Computed values

With r2SCAN meta-GGA, we obtain for monoclinic RuLi$_2$O$_3$ in #15 (ordered C2 structure with 56% unlike-atom pairs) a density of states within about 0.4 eV of the Fermi energy of 0.240 states/eV per atom, a spin polarization near E$_F$ of -83.88 %, a highest spin magnetic moment among all atomic sites of 1.459 μB and an E − E(Immm ordering) of -3.291 meV per atom. Calculations on tetragonal NbBa$_2$O$_4$ in #139 with DFT (PBEsol) yield a c$_{33}$ of 204.8 GPa, a c$_{44}$ of 39.62 GPa, a polycrystalline Poisson's ratio ν (Hill average) of 0.308, a longitudinal wave velocity of the polycrystalline aggregate of 5.483 km/s, a shear sound speed (polycrystalline) of 2.887 km/s and a Debye temperature derived from elastic moduli of 383.9 K. With optB88-vdW, we obtain for orthorhombic Pd$_3$Au in #65 (under 1.5 GPa) a density of states within about 0.2 eV of the Fermi energy of 1.513 states/eV per atom and a mean magnitude of the group velocity on the Fermi surface of 2.600 10⁵ m/s. Calculations on keatite (SiO2) in P43212 (+1.5% uniaxial strain along [001]) with non-SCC DFTB (tight binding) yield an energy difference ΔE with respect to the unstrained lattice of 0.127 meV per atom and a uniaxial tensile stress (negative in compression) of 0.222 GPa. With TM, we obtain for 3R-CaSi$_2$ in #166 a density of states within about 0.2 eV of the Fermi energy of 0.281 states/eV per atom and a mean magnitude of the group velocity on the Fermi surface of 3.919 10⁵ m/s. With SCAN+rVV10, we obtain for hexagonal Ga$_2$Ir$_3$Sr in #191 (remark: doubtful: it includes the strain energy of another functional's geometry) a formation energy per atom of -0.51 eV per atom. Calculations on LiAgCu4Ga2S8 in Amm2 (+2% biaxial strain in the (010) plane) with r²SCAN-L yield a calculated band gap of 0.00 eV. With HSE06 hybrid DFT, we obtain for tetragonal CoRu$_2$MgC in #123 a bulk elastic modulus of 244 GPa. Calculations on Cu₂CdTiSe₄ in Pmm2, No. 25 with TASK yield a calculated band gap of 0.60 eV. With HSE06+D3, we obtain for HfS2Br2 in C2/m (+3% biaxial strain in the (001) plane) a cell parameter a of 6.895 Å, a b of 12.31 Å, a c-axis length of 7.061 Å, a mass per unit volume of 4.783 g/cm^3, an average nearest-neighbor distance of 2.422 Å and a shortest S nearest-neighbour distance of 2.048 Å. Calculations on rhombohedral Al$_4$InN$_2$P$_3$ in #160 ((0001) in-plane biaxial strain of +2%) with r2SCAN meta-GGA yield a calculated lowest direct band-gap energy E$_{dir}$ of 0.337 eV. Calculations on tetragonal CaGeTe$_2$ in #123 with r2SCAN meta-GGA yield a directionally averaged hole effective mass (harmonic mean) of 0.085 m0. With HSE06 hybrid DFT, we obtain for monoclinic Ta$_4$GaIn$_3$O$_{16}$ in #5 a mass per unit volume of 8.227 g/cm^3, an average nearest-neighbor distance of 1.952 Å, a cell parameter a of 9.540 Å, a b of 11.52 Å, a c-axis length of 6.936 Å and a conventional-cell β of 132.4 °. Calculations on tetragonal In$_2$NiPd$_9$ in #123 with PET-OMat-S (machine-learned potential) yield a formation energy per atom of -0.28 eV per atom. With DFT (PBEsol), we obtain for orthorhombic HgYCsSe$_3$ in #63 a V/N of 30.5 A^3/atom. Measurements on it find a volume of 30.65 Å³/atom (153 K, diffraction). Calculations on tetragonal Al$_5$Co$_2$Ta in #139 (under 6 GPa) with vdW-DF3-opt1 yield a density of states within about 0.2 eV of the Fermi energy of 0.180 states/eV per atom. With rVV10, we obtain for monoclinic C$_2$N$_4$O$_4$Se$_3$ in #15 a V/N of 15.8 A^3/atom. Calculations on RbAlS2 in P42/m with r2SCAN meta-GGA yield a V/N of 38.2 A^3/atom. With MEAM (force field), we obtain for rock-salt NbC a V/N of 11.9 A^3/atom. When NbC (Fm-3m) is measured, the volume is 11.16 Å³/atom (diffraction). With PBEsol+DMFT, we obtain for tetragonal RuFeV$_2$Ta$_4$ in #123 a long-time d-shell moment in the paramagnet (maximum over sites) of 0.337 μB, a largest instantaneous d-shell moment m$_{inst}$ of 1.834 μB and a m*/m$_{band}$ of 1.282. With r2SCAN meta-GGA, we obtain for trigonal CdAgNaSeS in #156 ([1$\bar{1}$00] axis strained uniaxially by -1.5%) a mean transverse normal strain of 0.521 %. Calculations on monoclinic PtTiTe$_4$ in #10 (under 4 GPa) with DFT-LDA yield a density of states within about 0.2 eV of the Fermi energy of 0.640 states/eV per atom. With PET-OMAD-S+D3(BJ) (machine-learned potential), we obtain for trigonal GaBiTeO$_6$ in #149 a polycrystalline shear modulus in the Voigt-Reuss-Hill approximation of 62.28 GPa, a VRH-averaged elastic modulus E of 163.1 GPa, a c$_{11}$ of 257.3 GPa, a c$_{12}$ of 123.1 GPa, a c$_{13}$ of 97.79 GPa and a c$_{33}$ of 169.1 GPa. Calculations on trigonal Zn$_5$Hg$_3$S$_6$Te$_2$ in #156 ([0001] axis strained uniaxially by +0.5%) with r2SCAN meta-GGA yield a cell parameter a of 4.071 Å, a c-axis length of 26.93 Å, a mass per unit volume of 5.914 g/cm^3, an average nearest-neighbor distance of 2.423 Å, a shortest S nearest-neighbour distance of 2.304 Å and a longest S bond length in the first coordination shell of 2.560 Å.